First-principles data

With PBE+D3(BJ), we obtain for CdSn2ZnO4 (Pmm2) (at 3 GPa) a volume of 15.4 Å³/atom.
Calculations on Sr₂HfSnO₆ (P4/mmm, No. 123) (at 4 GPa) with PET-OMAD-S (machine-learned potential) yield a volume of 13.2 Å³/atom.
With GFN1-xTB (tight binding), we obtain for ordered InP₀.₅As₀.₅ (P4̄m2, No. 115) (at 4 GPa) a volume of 25.7 Å³/atom.
With SevenNet-0 (machine-learned potential), we obtain for Nb₂VW₃ (Cmmm, No. 65) a volume of 16.4 Å³/atom.
With PET-OMat-S (machine-learned potential), we obtain for AgCu₂Al (P6̄m2, No. 187) a volume of 14.2 Å³/atom.
In the lab, unstrained AlN (P63mc) shows a volume of 10.43 Å³/atom (diffraction). With GGA-PBEsol, we obtain for AlN (ε_[11̄00] = +0.5%, uniaxial) a volume of 10.5 Å³/atom.
With PBE+D3(BJ), we obtain for AlB₃As₄ (Pmm2, No. 25) (at 1 GPa) a volume of 18.4 Å³/atom.
With PET-OMAD-S (machine-learned potential), we obtain for PbCd2ZnSe4 (P3m1) (at 3 GPa) a volume of 27.0 Å³/atom.
Calculations on CoCu2 (Fm-3m) with SevenNet-0 (machine-learned potential) yield a volume of 14.7 Å³/atom.
Calculations on CdHgS2 (P-4m2) with r2SCAN+D4 yield a volume of 25.5 Å³/atom.
Calculations on Ti7C3N4 (R3m) (-1.5% biaxial strain in the (11-20) plane) with r²SCAN yield a volume of 9.5 Å³/atom.
In experiments on unstrained AgAlO2 (P63/mmc), the volume is 11.09 Å³/atom (diffraction). Calculations on alpha-AgAlO₂ (ε_[0001] = -3.6%, uniaxial) with GGA-PBEsol yield a volume of 10.7 Å³/atom.